GGA-PBEsol gives Ti₇Sb (space group I4/mmm, tetragonal) an E_f of -0.2 eV/atom. MACE-MPA-0 (machine-learned potential) gives Ta2Cr3Fe (space group R-3m) an E_f of -0.1 eV/atom. When MnNi2Ga (Fm-3m) is measured, the formation enthalpy is -119.2 kJ/mol, or -0.3089 eV/atom (298 K, direct reaction calorimetry). GGA-PBEsol predicts that MnNi₂Ga (space group P4/mmm, tetragonal) (remark: not the ground state) has an E_f of -0.2 eV/atom. PET-OMat-S (machine-learned potential) gives NbW₆Al (space group R-3m, rhombohedral) an E_f of 0.0 eV/atom. GGA-PBEsol gives CoW (space group Pm-3m, cubic) (remark: not the ground state) an E_f of 0.3 eV/atom. SevenNet-0 (machine-learned potential) gives V6CrRu (space group P4/mmm) an E_f of -0.2 eV/atom. vdW-DF2 gives Zr₂Ir (space group I4/mcm, tetragonal) (remark: doubtful: it includes the strain energy of another functional's geometry) an E_f of -0.7 eV/atom. r²SCAN+rVV10 gives ZrVSe₄ (space group P2/m, monoclinic) an E_f of -1.2 eV/atom.